Computed values

Task: estimate the HSE06 result for Ti3WAl2 in P-3m1.
Answer: volume 15.8 Å³ per atom

Q: What does LAK give for ZnCN2 (zinc carbodiimide) in R-3m, No. 166?
A: The volume is 11.0 Å³ per atom.
In experiments on ZnCN2 (I-42d), the volume is 13.16 Å³/atom (293 K, diffraction).

Task: estimate the EAM (force field) result for L12 TiCo3.
Answer: volume 12.6 Å³ per atom
In the lab, it shows a volume of 11.80 Å³/atom (diffraction).

Q: What does MACE-MPA-0 (machine-learned potential) give for ordered Ga0.4Al0.6P in R3m, No. 160 (pressure: 1 GPa)?
A: The volume is 20.5 Å³ per atom.

Q: What does PBEsol give for PtPdSi in P4/nmm?
A: The volume is 14.3 Å³ per atom.

Q: What does PBEsol give for V2MoFe in Fm-3m, No. 225?
A: The volume is 12.6 Å³ per atom.

Task: estimate the PET-OMAD-S (machine-learned potential) result for ScTaO4 (scandium orthotantalate) in C2/c, No. 15.
Answer: volume 10.9 Å³ per atom

Task: estimate the PET-OMat-S (machine-learned potential) result for Ta4Nb4CoRu in Cmmm.
Answer: volume 17.0 Å³ per atom

Task: estimate the r2SCAN+D3(BJ)-ATM result for Ga4N3As in P3m1, No. 156 (+3% biaxial strain parallel to (10-10)).
Answer: volume 14.2 Å³ per atom

Task: estimate the r2SCAN-L result for Sr2Au3Si in R-3m, No. 166.
Answer: volume 22.5 Å³ per atom

Q: What does mBEEF give for CsInBr2 in R-3m, No. 166 (+2.25% biaxial strain parallel to (0001))?
A: The volume is 45.0 Å³ per atom.

Task: estimate the MN15 result for SrZnCdF6 in P312, No. 149 (-1% biaxial strain parallel to (0001)).
Answer: volume 15.2 Å³ per atom

Task: estimate the PET-MAD-S 1.6 (machine-learned potential) result for InAlB2Sb2P2 in Pmm2.
Answer: volume 20.0 Å³ per atom

Q: What does vdW-DF3-opt2 give for ordered Ge0.75Si0.25 in Pmma, No. 51 (+1.5% biaxial strain parallel to (010))?
A: The volume is 22.8 Å³ per atom.

Q: What does PBEsol give for NaLi2BN2 in I4/mmm, No. 139?
A: The volume is 10.4 Å³ per atom.

Q: What does AM05 give for Mg4TeS3 in P-43m?
A: The volume is 25.2 Å³ per atom.

Task: estimate the HSE06 result for MgCd2S2Te in P3m1, No. 156 (+3% biaxial strain parallel to (0001)).
Answer: volume 28.7 Å³ per atom

Task: estimate the HSE06 result for LiO (dilithium peroxide) in P42/mnm, No. 136 (ε_[100] = -1.6%, uniaxial).
Answer: volume 9.7 Å³ per atom
In experiments on unstrained LiO (P63/mmc), the volume is 8.47 Å³/atom (diffraction).

Task: estimate the LDA result for CaLaPTe in R3m, No. 160.
Answer: volume 28.1 Å³ per atom

Task: estimate the r2SCAN result for CdPtSn in F-43m, No. 216.
Answer: volume 21.7 Å³ per atom

Q: What does r2SCAN give for CaIrRuGe2 in I-4m2, No. 119?
A: The volume is 18.0 Å³ per atom.

Q: What does PET-MAD-S 1.6 (machine-learned potential) give for zinc blende indium monophosphide (-1.5% biaxial strain parallel to (110))?
A: The volume is 25.2 Å³ per atom.
In the lab, unstrained InP (F-43m) shows a volume of 25.03 Å³/atom (diffraction).

Q: What does r2SCAN give for HfTiCo2W2 in Imm2?
A: The volume is 15.1 Å³ per atom.

Task: estimate the HSE06 result for Cu2CdSnSe3Te in Cm, No. 8 (-1% biaxial strain parallel to (010)).
Answer: volume 25.9 Å³ per atom